ε-TiH2 in I4/mmm | DFT-PBEsol | density of states within about 0.2 eV of the Fermi energy 0.422 states/eV per atom
Ti₄VCN₄ in Immm, (001) plane strained biaxially by -1% | PET-OMAD-S (machine-learned potential) | ΔE vs. the undeformed cell 3.248 meV/atom | average in-plane stress (tensile positive) -5.660 GPa
PtHg2 in P4/mmm, +3% uniaxial strain along [110] | DFT-r2SCAN | cell parameter a 4.810 Å | lattice parameter c 2.946 Å | volumetric mass density 14.55 g/cm^3 | mean nearest-neighbor separation 2.820 Å | minimum first-shell distance around Pt 2.820 Å | longest center-to-vertex distance in the Pt coordination polyhedron 2.946 Å; vs lab value: unstrained PtHg2 (P4/mmm): a = 4.687, c = 2.913 Å (diffraction); unstrained PtHg2 (PtHg2 type, tetragonal, P4/mmm): density = 15.6 g/cm³ (calculated from lattice parameters)
Ba3Nb2CrO9 in P-3m1 | PBE+U | V/N 13.8 Å3/atom